[PW91] IrPtSi2 in P21/m, (010) surface, 5.4 Å film: workfunction = 4.9 eV
[DFT (PBE)] LaAg₂ in Imma, no. 74, (110) slab, 10.0 Å film: density of states within about 0.2 eV of the Fermi energy = 0.876 states/eV per atom
[DFT (PBE)] BaHg in Pm-3m, (110) surface, 8.7 Å film: workfunction = 2.5 eV
[DFT (PBEsol)] TaWGe2Si2 in C2/m, (100) surface, 16.4 Å film (remark: doubtful: it includes the strain energy of another functional's geometry): γ_surf = 2.0 J m-2
[DFT (PBEsol)] ZrWO₄ in F222, no. 22: computed band gap = 0.0 eV
[optB88-vdW] orthorhombic TaNi₃, (100) slab, 4.2 Å film: workfunction = 5.0 eV
[HSE06@PBE] In₄Se₃S in Pm, no. 6, nanosheet, 2 layers: computed lowest direct band-gap energy E_dir = 1.834 eV
[r2SCAN+D3(BJ)] In₂TeSe in R3m, no. 160, nanosheet, 1 layer: directional harmonic mean hole mass ⟨1/m_h*⟩⁻¹ = 0.239 mₑ
[DFT (r2SCAN)] Sc₂InN₃ in P-3m1, no. 164, (10-10) slab, 11.1 Å film: electron affinity χ = 3.3 eV
[DFT (PBE)] pyrite-type MgTe₂ in Pa-3, no. 205, (111) slab, 12.3 Å film: electron affinity χ = 4.8 eV
[DFT (PBE)] YInScAlN₄ in P2/m, no. 10: total (electronic + ionic) dielectric constant = 44
[MACE-MPA-0 (machine-learned potential)] SiGe in R-3m, no. 166: ΔH_f = 0.0 eV per atom
[DFT (LDA)] anatase HfO₂, (110) slab, 7.0 Å film: electron affinity χ = 2.8 eV; vs measured: HfO2 (phase not stated): electron affinity = 2.7 eV
[rev-vdW-DF2] BN in P-6m2, no. 187, neutral vacant boron site (site 2 of 2), 36-atom cell (remark: doubtful: the moment doesn't fit the electron count, so bands are partly filled on this k-mesh): computed largest spacing between adjacent energy levels near the Fermi level = 3.635 eV, computed electronic gap between occupied and empty levels = 0.000 eV; vs measured: undoped BN (P-6m2): optical gap = 6.04 eV (deep-UV cryogenic micro-photoluminescence of the exciton)
[PBE+D3(BJ)] Nb₂Br₃Cl₅ in P1, no. 1 (remark: doubtful): directional harmonic mean hole mass ⟨1/m_h*⟩⁻¹ = 9.181 mₑ
[PBE+D3(BJ)] Mg3Zn2O5 in R-3m, neutral Zn vacancy, 40-atom cell: total spin moment per cell = 1.906 μB, max. atomic spin moment m_s = 0.175 μB
[WC] GaP in R-3m, no. 166, (0001) slab, 19.3 Å film (remark: doubtful: it includes the strain energy of another functional's geometry): γ_surf = 1.6 J m-2; vs measured: GaP (F-43m): surface energy = 2 J/m² (single crystal, (111) face, indentation bend fracture)
[LAK] CdZnAl₃GaO₈ in R3m, no. 160 (remark: doubtful: it includes the strain energy of another functional's geometry): ΔH_f = -2.6 eV per atom
[LAK] YScInN₃, (010) slab, about 7 Å thick (on the ordered crystal's own axes), with Lu for the outermost Y: ionization energy = 4.3 eV
[DFT (PBE)] PtNiSi₂ in Pmn2₁, no. 31, (010) slab, 10.8 Å film: density of states within about 0.2 eV of the Fermi energy = 0.339 states/eV per atom
[DFT (PBE)] Ga₅AlAs₆ in Cm, no. 8, (010) slab, 18.3 Å film: electron affinity χ = 4.1 eV
[DFT (r2SCAN)] Li₂CuO₂ in Immm, no. 71, (010) slab, 5.6 Å film: ionization energy = 3.9 eV
[DFT (PBEsol)] GaAlO₃ in R32, no. 155, neutral vacant aluminum site, 40-atom cell: mean outward NN displacement Δr around the defect = 0.171 Å, largest displacement magnitude among host-lattice atoms = 0.216 Å
[HSE06@PBE] alpha-cristobalite GeO2 in P41212, N substituting for O, 1 in 16: computed electronic gap between occupied and empty levels = 3.193 eV, total spin moment per cell = 1 μB, max. atomic spin moment m_s = 0.308 μB
[DFT (LDA)] NiTiCl₆ in R3, no. 146, nanosheet, 2 layers: electron affinity χ = 6.0 eV
[DFT (PBEsol)] valentinite (Sb₂O₃), (001) slab, 5.4 Å film: ionization energy = 6.1 eV
[DFT (PBE)] Si3C2Ge in Imm2, (100) surface, 9.4 Å film: computed band gap = 0.6 eV
[DFT (PBEsol)] KLuS₂ in R-3m, no. 166, (11-20) slab, 4.0 Å film: electron affinity χ = 2.4 eV
[DFT (PBE)] ScGaAl₂N₄ in P4mm, no. 99, (110) slab, 8.6 Å film: ionization energy = 4.1 eV
[DFT (PBEsol)] CdZnS₂ in P3m1, no. 156, (11-20) slab, 8.0 Å film: ionization energy = 6.2 eV
[DFT (PBE)] tetragonal FeTe, nanosheet, 1 layer (remark: doubtful): density of states within about 0.2 eV of the Fermi energy = 0.520 states/eV per atom, near-E_F spin polarization = -5.83 %
[DFT (PBEsol)] Pb₄GeSeTe₄ in R3m, no. 160, (11-20) slab, 6.6 Å film: electron affinity χ = 4.2 eV